DFT results

SnGe5Se5Te (P3m1, #156), at 1 GPa by DFT-HSE06 (remark: without LO-TO splitting) → top optical phonon 207 cm⁻¹
In2Al2SbAs3 (P-4m2), -0.75% uniaxial strain along [001] by DFT (LDA) (remark: without LO-TO splitting) → top optical phonon 353 cm⁻¹
MgBi2ZrO6 (R-3, #148) by DFT-PBEsol → energy of formation -2.16 eV per atom
TaAsO5 (P4/nmm, #129), -2.4% uniaxial strain along [110] by DFT-HSE06 → calculated smallest direct gap 6.189 eV, energy relative to the unstrained cell 3.772 meV/atom, uniaxial stress, positive in tension -3.883 GPa
Au2CuAl3 (P-3m1, #164) by DFT-r2SCAN → volume 15.3 Å³ per atom
Al4P2AsSb (R3m, #160), at 4 GPa by DFT-PBEsol → volume 21.9 Å³ per atom
Rb2MgZnF6 (Fm-3m, #225) by DFT-r2SCAN → energy of formation -3.20 eV per atom
Na2TlInI4 (P2/m) by DFT (LDA) → volume 35.1 Å³ per atom
MgSnO3 (P21/m), on the lattice of MgGeO3 by DD-RSH-CAM → calculated band gap 5.00 eV [measured: MgSnO3 (phase not stated): optical gap 3.38 eV (film, direct allowed, spray-deposited from 1:1 Mg:Sn solution, annealed at 500 C, Tauc plot)]
La3Pt6CuAu2 (C2/m, #12) by WC → density of states within about 0.4 eV of the Fermi level 0.319 states/eV per atom
PtS (platinous sulfide) (P4_2/mmc, #131), -0.5% uniaxial strain along [100] by BEEF-vdW → volume 19.2 Å³ per atom [measured: unstrained PtS (P42/mmc): volume 18.36 Å³/atom (diffraction)]
MoCdInF6 (P312) by DFT-PBEsol → lowest optical phonon at the zone centre (negative if imaginary) 53.93 cm⁻¹